{"formula": "ordered Cd0.2Zn0.8Te", "sg": "R3m", "xc": "HSE", "theoretical energy band gap [eV]": 1.85}
{"formula": "TiPb2S3Se3", "sg": "P3m1", "case": "on the lattice of TiSn2S3Se3", "xc": "rVV10", "theoretical energy band gap [eV]": 0.00}
{"formula": "spinel Si3N4", "xc": "mBJ", "theoretical energy band gap [eV]": 4.79, "experiment": "band gap 4.8 eV (c (cubic))"}
{"formula": "Co9CuPd2", "sg": "Immm", "xc": "HSE12s", "remark": "doubtful: the cell isn't fully relaxed", "theoretical energy band gap [eV]": 0.00}
{"formula": "AgZnGaS3", "sg": "Cm", "xc": "HSE", "theoretical energy band gap [eV]": 1.88}
{"formula": "CaPtTe", "sg": "I41md", "xc": "HSE", "theoretical energy band gap [eV]": 0.00}
{"formula": "Au2InAlS2Se2", "sg": "C2", "case": "-3% (010) biaxial strain, out-of-plane dimension fixed", "xc": "HSE", "theoretical energy band gap [eV]": 2.64}
{"formula": "stibnite Sb2S3", "sg": "Pnma", "xc": "HSE06+D3(BJ)", "theoretical energy band gap [eV]": 1.83, "experiment": "band gap 1.72 eV (orthorhombic, 298 K, direct)"}
{"formula": "ordered SnS0.8Se0.2", "sg": "R-3m", "case": "same cell size and shape as Pb5S4Se", "xc": "HSE", "theoretical energy band gap [eV]": 0.00, "experiment": "SnS0.8Se0.2 (alloy, orthorhombic, Pnma): smallest direct gap 1.2 eV (film, UV-Vis transmission)"}
{"formula": "GaBAs2", "sg": "R3m", "case": "+1% (10-10) biaxial strain", "xc": "mBEEF", "theoretical energy band gap [eV]": 0.70}
{"formula": "NbOBr2", "sg": "C2", "xc": "DD-r2SCANH", "theoretical energy band gap [eV]": 2.31}
{"formula": "Au2AgSn3In2", "sg": "P-4m2", "xc": "HSE", "theoretical energy band gap [eV]": 0.00}
{"formula": "SbSe2", "sg": "C2/m", "xc": "LDA", "theoretical energy band gap [eV]": 0.50}
{"formula": "TaCr2C2N", "sg": "Amm2", "xc": "HSE", "theoretical energy band gap [eV]": 0.00}
{"formula": "Mg2CdO3", "sg": "P42/mmc", "xc": "PBEsol+D3(BJ)", "theoretical energy band gap [eV]": 1.41}
{"formula": "SbNS2Cl6", "sg": "Immm", "case": "at 0.5 GPa", "xc": "PBEsol+D3", "theoretical energy band gap [eV]": 0.69}
{"formula": "MgAg2SiS4", "sg": "P-42m", "xc": "GGA-PBEsol", "theoretical energy band gap [eV]": 1.21}
{"formula": "MgGeN2", "sg": "P6_3/mmc", "case": "same cell size and shape as FeGeN2", "xc": "GGA-PBEsol", "theoretical energy band gap [eV]": 0.00, "experiment": "MgGeN2 (Pna21): band gap 4.28 eV (film, optical transmittance)"}
{"formula": "gray As", "sg": "R-3m", "xc": "HISS", "theoretical energy band gap [eV]": 0.00, "experiment": "As (amorphous): band gap 1.18 eV (300 K)"}
{"formula": "Sr2RuH6", "sg": "Fm-3m", "xc": "LDA", "theoretical energy band gap [eV]": 2.11}
{"formula": "BeZn3S3Se", "sg": "R3m", "xc": "r2SCAN+D3(BJ)-ATM", "theoretical energy band gap [eV]": 2.43}
{"formula": "Cu2ZnY2Se5", "sg": "Cm", "case": "same cell size and shape as Cu2ZnIn2Se5", "xc": "GGA-PBEsol", "theoretical energy band gap [eV]": 0.61}
{"formula": "SrZrP2O8", "sg": "P-3m1", "xc": "r2SCANh+SOC", "theoretical energy band gap [eV]": 5.24}
{"formula": "ZnSe", "xc": "LDA", "theoretical energy band gap [eV]": 1.00, "experiment": "band gap 2.58 eV (298 K, direct)"}
{"formula": "Tl2O", "sg": "P-3m1", "case": "same cell size and shape as Cs2O", "xc": "PBE0", "theoretical energy band gap [eV]": 1.68}
{"formula": "La2PtGa", "sg": "P4/mmm", "xc": "r²SCAN", "theoretical energy band gap [eV]": 0.00}
{"formula": "wurtzite MgTe", "sg": "P6_3mc", "case": "-1% uniaxial strain parallel to [11-20]", "xc": "DD-PBE0", "theoretical energy band gap [eV]": 3.66, "experiment": "unstrained MgTe (β, wurtzite, P63mc): band gap 3.49 eV (direct)"}
{"formula": "HfZr2S3Se3", "sg": "P3m1", "xc": "MN12-SX", "theoretical energy band gap [eV]": 1.53}
{"formula": "VAl", "sg": "Cmcm", "xc": "MGGAC", "theoretical energy band gap [eV]": 0.00}
{"formula": "Ti3TaAl4", "sg": "C2/m", "xc": "HISS", "theoretical energy band gap [eV]": 0.00}
{"formula": "NiO", "sg": "R-3m", "case": "-3% uniaxial strain parallel to [1-100]", "xc": "HSE", "remark": "doubtful: the k-points may have missed a band edge, or a crossing of bands", "theoretical energy band gap [eV]": 4.57, "experiment": "unstrained NiO (R-3m): band gap 4.0 eV (powder, O K-edge x-ray emission and absorption)"}
{"formula": "Ca2VAsO7", "sg": "Cm", "case": "+1% uniaxial strain parallel to [100]", "xc": "HSE", "theoretical energy band gap [eV]": 5.26}